{"formula": "MgCd2Te3", "sg": "Imm2", "case": "temperature: 300, grain: 20", "xc": "HSE06 hybrid DFT", "c-axis lattice thermal conductivity at 300 K from the Boltzmann transport equation with HSE06 [W/m-K]": 5.46}
{"formula": "tetragonal Tl2AuLi3", "sg": "#123", "xc": "r2SCAN, from the Fermi surface", "average plasma frequency [eV]": 7.40}
{"formula": "orthorhombic Cu5SrP3(1 1 3) surface", "sg": "#63", "xc": "r2SCAN meta-GGA", "surface energy [J/m2]": 0.8}
{"formula": "monoclinic Nb2ScO6", "sg": "#14", "xc": "r2SCAN0", "largest site-resolved magnetic moment [Bohr magnetons]": 0.41, "magnetization [T]": 0.11}
{"formula": "rhombohedral GaZnAsS", "sg": "#160", "xc": "r2SCAN meta-GGA", "phononic thermal conductivity κ_ph parallel to the crystallographic a axis at 300 K from the BTE at the r2SCAN level [W/m-K]": 20.41, "κ_lat,b (300 K, BTE, r2SCAN) [W/m-K]": 20.41, "c-axis lattice thermal conductivity at 300 K from the Boltzmann transport equation with r2SCAN [W/m-K]": 19.94, "κ-weighted median phonon MFP (r2SCAN, BTE, 300 K) [nm]": 196.8, "directionally averaged lattice thermal conductivity κ_l at 300 K for a monoisotopic composition (Peierls–Boltzmann equation, r2SCAN) [W/m-K]": 20.83, "four-phonon scattering rate of heat-carrying phonons normalized to their total rate at 300 K (Boltzmann equation, r2SCAN functional) [%]": 9.7}
{"formula": "η-Sn4Au", "sg": "#68", "xc": "r2SCAN meta-GGA", "net magnetic moment μ [μB per atom]": 0.0}
{"formula": "orthorhombic ZrAgKTe3", "sg": "#63", "xc": "HSE06 hybrid DFT", "calculated bandgap energy [eV]": 0.3}
{"formula": "Ag9AlS6", "sg": "P1", "xc": "r2SCAN meta-GGA", "shear modulus μ [GPa]": 12, "E-modulus [GPa]": 34}
{"formula": "orthorhombic copper zinc silicon sulfide", "sg": "#31", "xc": "r2SCAN meta-GGA", "r2SCAN-BTE phonon thermal conductivity at 300 K, maximised over all directions [W/m-K]": 8.53}
{"formula": "tetragonal AlInSrTe4", "sg": "#125", "xc": "DD-RSH-CAM with spin-orbit coupling", "calculated bandgap energy [eV]": 1.6}
{"formula": "BaLa2ZnO5", "sg": "I4/mcm", "xc": "r2SCAN meta-GGA", "calculated min. direct gap [eV]": 3.90}
{"formula": "monoclinic Sn3Sr2O8", "sg": "#12", "xc": "r2SCAN meta-GGA", "cell volume per atom [Å³ per atom]": 15}
{"formula": "CsHoTe2", "sg": "P63/mmc", "xc": "HSE06 hybrid DFT", "remark": "4f levels left out", "calculated min. direct gap [eV]": 2.73}
{"formula": "orthorhombic Fe3Mn13", "sg": "#38", "xc": "r2SCAN meta-GGA", "largest site-resolved magnetic moment [Bohr magnetons]": 3.62, "magnetization [T]": 0.32, "magnitude of the spin polarisation P at the Fermi energy [%]": 18}
{"formula": "orthorhombic MnMg3O4", "sg": "#65", "xc": "r2SCAN+U", "shear modulus μ [GPa]": 112, "E-modulus [GPa]": 274}
{"formula": "calcium metasilicate-walstromite", "xc": "r2SCAN meta-GGA", "r2SCAN-BTE phonon thermal conductivity at 300 K, maximised over all directions [W/m-K]": 3.67}
{"formula": "Hf5Ge3N", "sg": "P63/mcm", "xc": "r2SCAN meta-GGA", "calculated density [g/cc]": 12.44, "decomposition energy ΔE_d (compound minus competing phases) [meV per atom]": -44, "E_coh [eV atom⁻¹]": 6.42, "density of states at the Fermi level [per eV per atom]": 0.32}
{"formula": "Mn2FeCr3O8", "sg": "R-3m", "xc": "r2SCAN+U", "calculated density [g/cc]": 4.91, "decomposition energy ΔE_d (compound minus competing phases) [meV per atom]": 3}
{"formula": "hexagonal lanthanum oxysulfide", "case": "temperature: 300, grain: 20, mass of: S, mass: 8.0", "xc": "Boltzmann equation in r2SCAN, with S's mass set to 8", "average lattice thermal conductivity at 300 K (BTE, r2SCAN) with the atomic mass of one element changed [W/m-K]": 11.26, "phonon thermal conductivity κ_ph in the highest-κ direction at 300 K, from the Boltzmann equation with r2SCAN and a modified mass for one element [W/m-K]": 12.35, "κ_lat along the lowest-conductivity axis (T = 300 K, BTE, r²SCAN, mass of one atomic species changed) [W/m-K]": 9.07, "lattice thermal conductivity anisotropy κ_max/κ_min at 300 K with one element's mass changed (BTE, r2SCAN)": 1.36, "isotopically pure average lattice thermal conductivity at 300 K (r2SCAN, BTE, one element's mass changed) [W/m-K]": 11.26, "r²SCAN BTE mode-averaged phonon linewidth normalized by frequency at 300 K with mass substitution on one element [%]": 1.90}
{"formula": "Cu2GeTeS2", "sg": "Cc", "xc": "r2SCAN+rVV10", "net magnetic moment μ [μB per atom]": 0.0}
{"formula": "orthorhombic SnHf3O8", "sg": "#71", "xc": "HSE06 hybrid DFT", "calculated min. direct gap [eV]": 4.52, "calculated E_g (with SOC) [eV]": 4.52}
{"formula": "LiZnSb", "sg": "P63mc", "xc": "r2SCAN+rVV10", "phononic thermal conductivity κ_ph parallel to the crystallographic a axis at 300 K from the BTE at the r2SCAN level [W/m-K]": 2.20, "κ_lat,b (300 K, BTE, r2SCAN) [W/m-K]": 2.20, "c-axis lattice thermal conductivity at 300 K from the Boltzmann transport equation with r2SCAN [W/m-K]": 2.69, "κ-weighted median phonon MFP (r2SCAN, BTE, 300 K) [nm]": 12.5, "directionally averaged lattice thermal conductivity κ_l at 300 K for a monoisotopic composition (Peierls–Boltzmann equation, r2SCAN) [W/m-K]": 2.38, "four-phonon scattering rate of heat-carrying phonons normalized to their total rate at 300 K (Boltzmann equation, r2SCAN functional) [%]": 17.7}
{"formula": "monoclinic HfGe2O6", "sg": "#15", "xc": "derived from HSE06, and from the Bethe-Salpeter equation (on r2SCAN's bands, from G0W0's gap), with any spin-orbit correction", "lowest bright exciton energy (incl. any SOC shift) [eV]": 6.53}
{"formula": "rhombohedral MgRb4Cl6", "sg": "#167", "xc": "r2SCAN+rVV10", "cell volume per atom [Å³ per atom]": 30}
{"formula": "orthorhombic gallium antimonate", "sg": "#65", "xc": "r2SCANh", "formation energy from the elements [eV atom⁻¹]": -1.8}
{"formula": "orthorhombic Al2GeSe", "sg": "#33", "xc": "HSE06 hybrid DFT", "calculated bandgap energy [eV]": 2.0}
{"formula": "orthorhombic HgMg2SeS2", "sg": "#36", "xc": "r2SCAN+rVV10", "formation energy from the elements [eV atom⁻¹]": -1.1}
{"formula": "monoclinic lanthanum vanadate", "sg": "#14", "observed": "band gap = 3.5 eV (monoclinic monazite, powder)", "xc": "DD-r2SCANH with spin-orbit coupling", "calculated bandgap energy [eV]": 6.1}
{"formula": "Ni2ScO4", "sg": "I41/a", "xc": "r2SCAN meta-GGA", "largest site-resolved magnetic moment [Bohr magnetons]": 0.44, "magnetization [T]": 0.00, "FM stabilisation energy against the most favourable competing order [meV per magnetic atom]": -5}
{"formula": "trigonal In3BiTe2", "sg": "#164", "xc": "r2SCAN+rVV10", "calculated density [g/cc]": 7.53, "decomposition energy ΔE_d (compound minus competing phases) [meV per atom]": 40, "E_coh [eV atom⁻¹]": 2.85, "density of states at the Fermi level [per eV per atom]": 0.30}
{"formula": "orthorhombic titanium orthosilicate", "sg": "#65", "xc": "HSE06 hybrid DFT", "calculated bandgap energy [eV]": 2.7}
{"formula": "tetragonal Mg4RbAs2P", "sg": "#123", "xc": "r2SCAN+rVV10", "net magnetic moment μ [μB per atom]": 0.0}